Calculated properties

SmN (Fm-3m) by HISS (remark: doubtful: the run may have ended in a false, metastable or unconverged electronic or spin state) → largest atomic spin magnetic moment 5.234 μ_B; vs measured: ordered moment = 0.035 μB (for Sm)
BiSrCs (P4/nmm), In_Sr, 1 in 8 by RS-DDH → largest atomic spin magnetic moment 0.069 μ_B
(110) M-type gadolinium tantalate surface (C2/c), 14.4 Å film by HSEsol → largest atomic spin magnetic moment 6.938 μ_B
MoWSSe3, In_W in a sheet, 1 in 6 by GGA-PBEsol → largest atomic spin magnetic moment 0.106 μ_B
rhombohedral BiFeO3 (R3c) by LDA → largest atomic spin magnetic moment 3.488 μ_B; vs measured: ordered moment = 4.11 μB (rhombohedrally distorted perovskite, single crystal, for Fe)
copper(III) fluoride (CuF3) (C2/m), sheet, 2 layers by r2SCAN+D4 → largest atomic spin magnetic moment 1.204 μ_B
Cs2H2SSe (P1), neutral H vacancy (next to 1 S), 36-atom cell by DD-r2SCANH (remark: doubtful: differences from other cells or methods may come from unequal k-meshes, smearings or other settings) → largest atomic spin magnetic moment 0.883 μ_B
ErCoIn5 (P4/mmm), Pd substituting for Co, 1 in 4 by GGA-PBEsol → largest atomic spin magnetic moment 2.458 μ_B
MnCaGe2O7 (C2) by TASK → largest atomic spin magnetic moment 3.080 μ_B
actinium oxide (Ac2O3) (P-3m1), N_O (6-fold site), 1 in 27 by r²SCAN (remark: doubtful: two programs disagree under PBEsol) → largest atomic spin magnetic moment 0.856 μ_B
CoMn2O6 (P-31m), sheet, 1 layer by HSE06+D3(BJ) → largest atomic spin magnetic moment 3.025 μ_B
V2CaO4 (I4_1/amd) by r2SCAN+rVV10 → largest atomic spin magnetic moment 1.601 μ_B; vs measured: V2CaO4 (monoclinic distorted CaFe2O4-type, P21/c): ordered moment = 1.01 μB (single crystal, for V, 6 K, single-crystal neutron diffraction)